Computed values

According to r²SCAN, ordered Si₀.₅Ge₀.₅ (space group P6̄m2, No. 187) (remark: doubtful) has a total (electronic + ionic) dielectric constant of 12.8.
At the GGA-PBEsol level, NaBiTi2O6 (space group R3) shows a total (electronic + ionic) dielectric constant of 71.7. In the lab, Bi0.5Na0.5TiO3 (alloy, perovskite, rhombohedral, R3c) shows a static permittivity of 705 (ceramic, 298 K, at 100 kHz, 95% dense, LCR meter).
At the GGA-PBEsol level, GaB₂N₃ (space group Imm2, No. 44) shows a total (electronic + ionic) dielectric constant of 9.2.
According to GGA-PBEsol, Zn₃CaO₄ (space group P3m1, No. 156) (remark: doubtful) has a total (electronic + ionic) dielectric constant of 9.7.
According to GGA-PBE, PbCs₂F₆ (space group Fm3̄m, No. 225) (at the lattice parameters of Cs₂GeF₆) has a total (electronic + ionic) dielectric constant of 6.1.
According to GGA-PBEsol, Al6P5As (space group P3m1) (-1% biaxial strain in the (0001) plane) has a total (electronic + ionic) dielectric constant of 10.6.
At the GGA-PBE level, anatase-type stannic oxide (space group I4₁/amd, No. 141) shows a total (electronic + ionic) dielectric constant of 10.0. In the lab, SnO2 (cassiterite, P42/mnm) shows a static permittivity of 14 (natural mineral, dielectric-liquid separation method).
At the GGA-PBEsol level, Cs₂SiF₆ (caesium hexafluorosilicate) (space group Fm3̄m, No. 225) (+2% [111] uniaxial strain) shows a total (electronic + ionic) dielectric constant of 5.8.
According to GGA-PBE, MgO (space group Fm-3m) (+3% biaxial strain in the (001) plane) has a total (electronic + ionic) dielectric constant of 14.3. When unstrained MgO (Fm-3m) is measured, the static permittivity is 9.65.
According to PBE+D3(BJ), WS2 (space group P63/mmc) (-0.5% biaxial strain in the (0001) plane) has a total (electronic + ionic) dielectric constant of 11.6.
At the r²SCAN level, AlGaCdSe₄ (space group I4̄, No. 82) shows a total (electronic + ionic) dielectric constant of 9.1.
At the GGA-PBEsol level, B₃Sb₂As (space group Imm2, No. 44) ((001) plane strained biaxially by -1.5%) (remark: doubtful) shows a total (electronic + ionic) dielectric constant of 11.5.
According to PBE+D3(BJ), 2H-tin(IV) sulfide (-2% [112̄0] uniaxial strain) has a total (electronic + ionic) dielectric constant of 15.5. Experimentally, unstrained SnS2 (P-3m1) has a static permittivity of 17.8 (in the basal plane, infrared reflectivity).
According to GGA-PBEsol, ordered MgS₀.₅Te₀.₅ (space group P3m1, No. 156) ((0001) plane strained biaxially by +2%) has a total (electronic + ionic) dielectric constant of 8.6.
According to LDA, InYN₂ (space group P3m1, No. 156) (remark: doubtful) has a total (electronic + ionic) dielectric constant of 13.7.
At the GGA-PBEsol level, Pb₂ZrTiO₆ (PZT 50/50) (space group P4mm, No. 99) shows a total (electronic + ionic) dielectric constant of 131.2. When PbZr0.5Ti0.5O3 (tetragonal perovskite, mainly c-axis oriented, slight rhombohedral content, P4mm) is measured, the static permittivity is 250 (film, along c, 300 K, LCR meter).